Simulation summary

Ni (nickel) / DFT-LDA / total magnetic moment per atom: 0.6 μB per atom [measured: saturation moment per atom = 0.6 μB (fcc)]
orthorhombic CsNC (Amm2) / DFT-LDA / electron effective mass: 0.99 m0
rhombohedral ordered Zn₀.₅Cd₀.₅S₀.₅Se₀.₅ (R3m) / GGA-PBEsol (remark: doubtful) / static εr: 10
trigonal Ta₃Nb₄TiC₄ (P3m1) / GGA-PBEsol / ρ: 10.29 g/cm3 / average nearest-neighbor distance: 2.170 Å / a-axis length: 3.092 Å / cell length c: 19.70 Å / mean distance between the titanium site and the 3 closest atoms: 2.139 Å
cubic Pa₃Sb₄ (I-43d) / GGA-PBEsol / near-Fermi-level density of states (DOS, window half-width ≈ 0.4 eV): 2.144 states/eV per atom
thortveitite (scandium disilicate) (C2/m), biaxially strained by -2% in the (001) plane / GGA-PBE / calculated Eg (direct): 4.566 eV
cubic NiO (nickel oxide) (Fm-3m), biaxially strained by +2.4% in the (001) plane / MACE-MPA-0 (machine-learned potential) (remark: not the ground state) / mean atomic volume: 10 Å^3/atom [measured: unstrained NiO (Fm-3m): volume = 9.11 Å³/atom (diffraction)]
cubic CaNb₂O₆ (calcium metaniobate) (Fm-3m) / SevenNet-0 (machine-learned potential) (remark: without LO-TO splitting) / highest phonon wavenumber at q = 0 (without LO–TO splitting): 910 cm⁻¹ [measured: CaNb2O6 (Pbcn): highest zone-centre phonon = 904 cm⁻¹ (powder, FT-Raman at room temperature)]